DFT results

1. ZnMnO3 (R-3): r2SCAN+U theoretical smallest valence-to-conduction band separation at the same k-point 2.14 eV
2. Zn4P2Se (I-4m2): DFT-HSE06 theoretical smallest valence-to-conduction band separation at the same k-point 1.21 eV
3. Ba(OH)I (Pnma): r2SCAN+rVV10 theoretical smallest valence-to-conduction band separation at the same k-point 4.71 eV
4. Ce2ON2 (P-3m1): DFT-HSE06 theoretical smallest valence-to-conduction band separation at the same k-point 2.25 eV
5. radium magnesium chloride (Ra2MgCl6) (Fm-3m): DFT-HSE06 theoretical smallest valence-to-conduction band separation at the same k-point 5.99 eV, crystallographic density Dx 4.74 g/cm3
6. ordered KNa1.5Li0.5Sb (P-4m2): DFT-HSE06 theoretical smallest valence-to-conduction band separation at the same k-point 1.60 eV
7. K3Nb(O2)4 (I-42m): DFT-HSE06 theoretical smallest valence-to-conduction band separation at the same k-point 4.79 eV
8. Li3SiB3O8 (P2): DFT-HSE06 theoretical smallest valence-to-conduction band separation at the same k-point 8.48 eV
9. PbBI5 (P4/n): DFT-HSE06 theoretical smallest valence-to-conduction band separation at the same k-point 2.61 eV
10. sodium mercury oxide (Na2HgO2) (I4/mmm): DFT-HSE06 theoretical smallest valence-to-conduction band separation at the same k-point 3.05 eV
11. Sb(SO4)F (P-1): r2SCAN+rVV10 theoretical smallest valence-to-conduction band separation at the same k-point 5.13 eV
12. HgUO4 (R-3m): DFT-HSE06 theoretical smallest valence-to-conduction band separation at the same k-point 3.45 eV
13. Li4P2S6 (P-31m): HSE06+D3 theoretical smallest valence-to-conduction band separation at the same k-point 3.67 eV, crystallographic density Dx 2.41 g/cm3, ΔE vs. competing phases -72 meV atom⁻¹; vs observed: Li4P2S6 (trigonal P321): band gap 3.74 eV (powder, diffuse reflectance spectroscopy)
14. double perovskite Ca2TiSiO6: DFT-HSE06 theoretical smallest valence-to-conduction band separation at the same k-point 4.10 eV
15. rubidium gallium selenide (Rb2Ga12Se13) (Amm2): DFT-HSE06 theoretical smallest valence-to-conduction band separation at the same k-point 0.82 eV
16. rubidium lithium vanadium oxide (Rb2LiVO4) (Cmc21): DFT-r2SCAN theoretical smallest valence-to-conduction band separation at the same k-point 4.43 eV